According to rSCAN, Bi in P63/mmc has an average DOS within approximately ±0.4 eV of the Fermi level of 0.592 states/eV per atom. According to DFT-PBEsol, inverse perovskite Ti₃InC has an average DOS within approximately ±0.4 eV of the Fermi level of 0.709 states/eV per atom, a G_H of 100.4 GPa, a polycrystalline Young's modulus (Hill) of 249.1 GPa, an elastic stiffness constant C11 of 322.0 GPa, an elastic stiffness constant C12 of 79.05 GPa and an elastic stiffness constant C44 of 88.40 GPa. At the DFT-r2SCAN level, MoAu in Pm-3m, cubic shows an average DOS within approximately ±0.4 eV of the Fermi level of 1.301 states/eV per atom and a ΔE_mix vs. Im-3m Mo and Im-3m Au of 636.4 meV/atom. According to DFT-PBE, AlB2-type titanium diboride has an average DOS within approximately ±0.4 eV of the Fermi level of 0.124 states/eV per atom. At the DFT-PBEsol level, Ba₂SrHg₃ in P-3m1, trigonal shows an average DOS within approximately ±0.4 eV of the Fermi level of 0.704 states/eV per atom, an energy of mixing ΔE_mix (reference states: SrHg and BaHg, both in space group Pm-3m) of 2.254 meV/atom, a G_H of 16.34 GPa, a polycrystalline Young's modulus (Hill) of 41.48 GPa, a maximum zone-centre vibrational frequency of the computational cell of 93.68 cm^-1 and a ν_H of 0.270. At the PW91 level, hcp Mg in P63/mmc shows an average DOS within approximately ±0.4 eV of the Fermi level of 0.385 states/eV per atom. According to DFT-PBEsol, LaPb3 in Pm-3m (remark: doubtful) has an average DOS within approximately ±0.4 eV of the Fermi level of 0.569 states/eV per atom. According to PW91, hcp lithium metal in P6₃/mmc, hexagonal has an average DOS within approximately ±0.4 eV of the Fermi level of 0.469 states/eV per atom, a Drude plasma energy ħω_p averaged over directions of 6.488 eV, an unscreened plasma energy in the basal plane of 6.391 eV, a bare c-axis plasma frequency ω_p,c of 6.677 eV, a product of resistivity and electron mean free path, averaged over directions of 9.699 10⁻¹⁶ Ω m² and a ρ_0λ within the basal plane of 9.896 10⁻¹⁶ Ω m². Experiment gives Li (Im-3m) a plasma energy of 6.4 eV (Drude fit to optical data). At the DFT-PBE level, AlB2-type niobium diboride in P6/mmm, hexagonal (remark: doubtful) shows an average DOS within approximately ±0.4 eV of the Fermi level of 0.332 states/eV per atom. According to DFT-r2SCAN, TaW in P4/nmm, tetragonal (2 + 2 superlattice) has an average DOS within approximately ±0.4 eV of the Fermi level of 0.626 states/eV per atom, a Drude plasma energy ħω_p averaged over directions of 7.450 eV, an unscreened plasma energy in the basal plane of 7.614 eV, a bare c-axis plasma frequency ω_p,c of 7.112 eV, a product of resistivity and electron mean free path, averaged over directions of 7.280 10⁻¹⁶ Ω m² and a ρ_0λ within the basal plane of 6.979 10⁻¹⁶ Ω m². At the DFT (LDA) level, L10 CuPd (remark: doubtful) shows an average DOS within approximately ±0.4 eV of the Fermi level of 0.638 states/eV per atom. At the DFT-PBE level, Be (beryllium) in P6₃/mmc, hexagonal shows an average DOS within approximately ±0.4 eV of the Fermi level of 0.070 states/eV per atom.